Computed values

When Ag2HgSnS3Se in Cm is calculated with DFT (PBEsol) (remark: without LO-TO splitting), the maximum zone-center phonon frequency (no LO-TO splitting) is 321 cm⁻¹. We ran r2SCAN meta-GGA on ZnAl2Se4 in P-42m (uniaxial [110] strain of +0.75%) (remark: without LO-TO splitting) and found that its maximum zone-center phonon frequency (no LO-TO splitting) is 405 cm⁻¹. When NiSi in P4/nmm is calculated with WC, the computed energy gap is 0.00 eV. As measured, NiSi (Pnma) has a band gap of 0 eV (metallic, no gap). When TiPd7 in Fm-3m (biaxially strained by +3% in the (001) plane) is calculated with HSE06 hybrid DFT, the volume is 15.1 Å³ per atom. We ran r2SCAN meta-GGA on Li2CdSnS4 in I-42m (+3% biaxial strain in the (001) plane) (remark: without LO-TO splitting) and found that its maximum zone-center phonon frequency (no LO-TO splitting) is 372 cm⁻¹. We ran PET-OMat-S (machine-learned potential) on ZnWN2 in P6_3mc and found that its volume is 10.8 Å³ per atom. When tetragonal ZrO2 is calculated with MS-PBEl, the volume is 11.5 Å³ per atom. Measurements on it find a volume of 11.16 Å³/atom (diffraction). When In2BNP2 in Cm (uniaxially strained by -2.25% along [001], zero transverse strain) is calculated with r2SCAN meta-GGA, the mean nearest-neighbour distance is 1.923 Å, the d_min(In–first shell) is 2.188 Å and the maximum distance from In to its first-shell neighbors is 2.199 Å.